As measured, unstrained SiC (4H, P63mc) has a hole mass of 1 m_e (density-of-states). When 4H-silicon carbide in P6_3mc, No. 186 (ε_biax = +2% in the (11-20) plane) is calculated with DFT-r2SCAN, the hole eff. mass (directional harmonic avg.) is 0.607 m0.
We ran DFT-PBE on AlGa3O6 in R3 and found that its lattice parameter a is 5.001 Å, its lattice constant c is 13.51 Å, its D_calc is 5.656 g/cm3, its average nearest-neighbour interatomic distance is 1.927 Å, its distance from oxygen to the closest atom in its first coordination shell is 1.897 Å and its maximum distance from O to its first-shell neighbors is 2.128 Å.
When LiLaBi2 in P4/nmm, No. 129 (-1.5% [110] uniaxial strain) is calculated with DFT-r2SCAN, the atomic volume is 28.6 Å³ per atom.
We ran DFT-r2SCAN on dyscrasite (Ag3Sb) in Pmm2, No. 25 ((001)-plane biaxial strain: +1.5%, cell clamped out of plane) and found that its average nearest-neighbour interatomic distance is 2.940 Å, its distance from antimony to the closest atom in its first coordination shell is 2.980 Å and its maximum distance from Sb to its first-shell neighbors is 3.284 Å.
We ran PBE+D3(BJ) on Ga2AlB3N6 in Amm2 (at 6 GPa) and found that its maximum distance from Al to its first-shell neighbors is 1.712 Å and its volume strain εV is -11.80 %.
When YScTa2O8 in P2, No. 3 is calculated with DFT-PBEsol (remark: doubtful), the hole eff. mass (directional harmonic avg.) is 2.857 m0.
When YHf2Ta in Pmm2, No. 25 (keeping the YHf2V lattice) is calculated with optB88-vdW, the mean density of states in a window of roughly ±0.2 eV centred on EF is 1.058 states/eV per atom and the avg. Fermi velocity vF is 2.598 10⁵ m/s.
We ran rev-vdW-DF2 on Sn2TiS6 in C2/m, No. 12 and found that its mean distance between the tin site and the 6 closest atoms is 2.579 Å.
When MgS in R3m is calculated with r2SCAN+D3(BJ), the relative total energy (P63mc phase taken as zero) is -1.27 meV atom⁻¹.
We ran DFT-PBE on Sc2InAl2N5 in R-3m, No. 166 (-1% [0001] uniaxial strain) and found that its computed band gap Eg is 1.45 eV.
When PbSi2CGe2 in P3m1, No. 156 is calculated with DFT-PBE (remark: without LO-TO splitting), the highest optical phonon frequency at Γ is 712 1/cm.
When SnAs2S2Te2 in I-4m2, No. 119 is calculated with PET-MAD-S 1.6 (machine-learned potential) (remark: without LO-TO splitting), the highest optical phonon frequency at Γ is 240 1/cm.
When CsCdI2Br in Fmmm is calculated with MACE-MPA-0 (machine-learned potential), the highest Γ-point phonon frequency of the simulation cell is 127.6 1/cm and the E − E(Pmmm ordering) is 5.200 meV atom⁻¹.
When hafnium orthosilicate in Cmmm, No. 65 (+3% shear deformation between [010] and [100]) is calculated with GW (G0W0 from PBE), the computed minimum vertical band gap is 3.862 eV.
Experimentally, unstrained InSe (γ, R3m) has a hole mass of 0.17 m_e (along c, photoluminescence). We ran PBE+D3 on β-indium monoselenide in P6_3/mmc, No. 194 ((0001)-plane biaxial strain: -4.5%, cell clamped out of plane) and found that its hole eff. mass (directional harmonic avg.) is 0.369 m0, its energy difference ΔE with respect to the unstrained lattice is 35.54 meV atom⁻¹ and its average in-plane stress (tensile positive) is -4.588 GPa.
When HfZr3S8 in P-4m2, No. 115 is calculated with WC, the computed minimum vertical band gap is 0.796 eV.
When Ba2HfTe4 in I4/mmm, No. 139 (ε_biax = +0.8% in the (001) plane) is calculated with DFT-PBE (remark: doubtful), the mean density of states in a window of roughly ±0.2 eV centred on EF is 0.088 states/eV per atom.
Experimentally, Ga3AlN4 (alloy, P63mc) has a band gap of 3.95 eV (film, 106 nm, 300 K, spectroscopic ellipsometry). When Ga3AlN4 in P-43m, No. 215 (-1% [111] uniaxial strain) is calculated with HSE06@PBE, the computed band gap Eg is 3.65 eV.
When NbMo3S8 in Imm2 (+1.6% biaxial strain in the (010) plane) is calculated with PBE+D3(BJ), the maximum distance from Nb to its first-shell neighbors is 2.458 Å and the strain component in the direction normal to (010) is -0.434 %.
We ran DFT-r2SCAN on Hf2Zr3TaN6 in P3m1, No. 156 and found that its lattice parameter a is 3.126 Å, its lattice constant c is 16.45 Å, its D_calc is 10.68 g/cm3, its average nearest-neighbour interatomic distance is 2.249 Å, its distance from nitrogen to the closest atom in its first coordination shell is 2.227 Å and its maximum distance from N to its first-shell neighbors is 2.324 Å.
We ran DFT-PBEsol on AuCuSn2 in P-3m1, No. 164 (ε_biax = +3% in the (0001) plane) and found that its atomic volume is 21.3 Å³ per atom.
When Au4In in P-6m2, No. 187 is calculated with PBE+D3(BJ) (remark: doubtful: it includes the strain energy of another functional's geometry), the heat of formation is 0.03 eV/atom.
When Sn3Te2 in P2_1/m, No. 11 is calculated with MACE-MPA-0 (machine-learned potential), the heat of formation is -0.10 eV/atom.
When TlCd in P4/mmm is calculated with DFT-PBEsol, the out-of-plane (c-axis) ρλ product is 7.828 10⁻¹⁶ Ω m².